DFT results

* Ba<sub>2</sub>BiTaO<sub>6</sub> (space group R-3, #148): HISS (remark: doubtful: the cells may differ in a second way, such as a distortion that only some of them made, so their differences needn't come from the stated change) theoretical minimum vertical band gap 4.170 eV; vs measured: Ba2BiTaO6 (R-3): band gap = 3.2 eV (film, 40 nm, optical absorption)
* Y<sub>2</sub>RhSi<sub>2</sub> (space group P4/mbm, #127): AM05 theoretical band gap 0.00 eV
* BaBSe<sub>3</sub> (space group P1, #1): DFT (PBEsol) average volume per atom 27.9 Å3/atom
* antipolar orthorhombic zirconium(IV) oxide: hybrid DFT (HSE06) theoretical band gap 5.41 eV; vs measured: ZrO2 (phase not stated): band gap = 5.8 eV (indirect)
* BaMgO<sub>2</sub> (space group P4/nmm, #129): AM05 theoretical band gap 2.74 eV
* Co<sub>2</sub>HfSi<sub>2</sub> (space group I4/mmm, #139), (100) biaxial strain, ε = +1.5%: BLYP average volume per atom 14.1 Å3/atom
* Zr<sub>3</sub>Ir<sub>2</sub>CuAl<sub>3</sub> (space group P-62m, #189): DFT-LDA average volume per atom 16.4 Å3/atom
* Al<sub>5</sub>N<sub>3</sub>P<sub>2</sub> (space group R3m, #160): DFT (PBEsol) (remark: without LO-TO splitting) highest phonon wavenumber at q = 0 (without LO–TO splitting) 710 1/cm